Calculated properties

Compound & Symmetry & System & experimental value & Functional & Volume [Å³ per atom] \\
\hline
zinc-blende cadmium(II) selenide & F-43m & - & CdSe (P63mc): volume 28.05 Å³/atom (diffraction) & PET-OMat-S (machine-learned potential) & 29.9 \\
monoclinic GaAl$_{4}$As$_{5}$ & Cm & - & - & MACE-MPA-0 (machine-learned potential) & 23.4 \\
trigonal HfZr$_{2}$N$_{3}$ & P-3m1 & - & - & LAK & 12.2 \\
trigonal HgZnTe$_{2}$ & P3m1 & - & - & SevenNet-l3i5 (machine-learned potential) & 33.2 \\
tetragonal HfZrSi$_{2}$O$_{8}$ & I-4m2 & - & - & PBE & 11.2 \\
cubic Li3Bi & Fm-3m & -0.75% uniaxial strain along [111] & - & PET-OMat-S (machine-learned potential) & 18.9 \\
Ga3As2Sb & Cm & +1.6% uniaxial strain along [001] & - & PET-OMat-S (machine-learned potential) & 26.1 \\
monoclinic CoIr$_{2}$RuSi$_{4}$ & Pm & external pressure of 6 GPa & - & PBEsol & 12.8 \\
rhombohedral Ga$_{4}$As$_{3}$Sb & R3m & - & - & GFN1-xTB (tight binding) & 25.3 \\
trigonal Al$_{2}$GaP$_{2}$As & P3m1 & - & - & PET-OMat-S (machine-learned potential) & 21.7 \\
monoclinic Ti$_{4}$Mo$_{4}$C$_{5}$ & Cm & +2% equibiaxial strain in (010) & - & r2SCAN & 12.3 \\
hexagonal InC & P6$_{3}$mc & - & - & PBEsol & 16.6 \\
cubic CsPbF3 & Pm-3m & +1% uniaxial strain along [001] & unstrained CsPbF3 (Pm-3m): volume 21.77 Å³/atom (diffraction) & PBEsol & 22.3 \\
Pb2HfSnO6 & Pmm2 & - & - & MACE-MPA-0 (machine-learned potential) & 14.5 \\
cubic Rb$_{2}$DyCuCl$_{6}$ & Fm-3m & - & - & PBEsol & 26.3 \\
orthorhombic BiSbSe$_{3}$ & Pnma & - & - & MACE-MPA-0 (machine-learned potential) & 30.2 \\
hexagonal CaGa$_{2}$ & P6$_{3}$/mmc & external pressure of 0.5 GPa & - & PBEsol & 20.2 \\
cubic CaZn$_{5}$ & F-43m & - & - & PBE & 17.9 \\
monoclinic SiGe$_{5}$P$_{8}$ & Pm & - & - & r2SCAN & 22.7 \\
trigonal InGaSb$_{2}$ & P3m1 & - & - & SevenNet-l3i5 (machine-learned potential) & 33.2 \\
tetragonal ZrTiCu$_{2}$ & P4mm & +1% equibiaxial strain in (001) & - & MACE-MPA-0 (machine-learned potential) & 16.1 \\
tetragonal dipalladium silicide & I4/mmm & - & Pd2Si (P-62m): volume 13.94 Å³/atom (diffraction) & r2SCAN & 15.4 \\
trigonal Ga$_{4}$TeSe$_{2}$S & P3m1 & - & - & LDA & 24.2 \\
trigonal Cu$_{2}$InAlO$_{4}$ & P-3m1 & - & - & SevenNet-l3i5 (machine-learned potential) & 12.1 \\